Formula, Symmetry, Case, Theory, Calculated band gap [eV], experiment
LiInBr2I2, P2/m, -, GLLB-SC, 2.6, -
orthorhombic NiPtSi2, Pmc2_1, -, r²SCAN+SOC, 0.0, -
tetragonal Nb4N5(001) slab, I4/m, slab thickness = 6.4 Å, rev-vdW-DF2, 0.0, -
HfZrO4, -, "(010) film, about 10 Å thick (on the ordered crystal's own axes), with Se for the outermost O", DFT (LDA), 1.8, -
TiCdBr3Cl3, -, isolated sheet, HSE03, 2.6, -
orthorhombic Ge5Si(010) slab, Imm2, "H-passivated thin film, t = 18.1 Å", DFT-r2SCAN, 0.9, -
face-centered cubic indium(001) slab, -, slab thickness = 9.2 Å, DFT-PBE, 0.0, "bulk In (phase not stated): band gap = 0 eV (a metal, no gap)"
hexagonal Ca4Sb2Se(11-20) slab, P-6m2, slab thickness = 12.4 Å, DFT-HSE06, 1.4, -
PbI2, P42/mnm, "(001) surface, 9.5 Å film", HSE06@PBE, 2.8, bulk PbI2 (P-3m1): band gap = 2.3 eV
tetragonal GeSc2S4(100) slab, I-4m2, slab thickness = 7.8 Å, DFT-HSE06, 1.4, -
rutile-type silica, -, -, HSE06@PBE, 7.7, "optical gap = 8.75 eV (single crystal, 290 K, optical absorption threshold)"
monoclinic In6Se5S, Cm, "isolated sheet, 2L", LAK, 1.9, -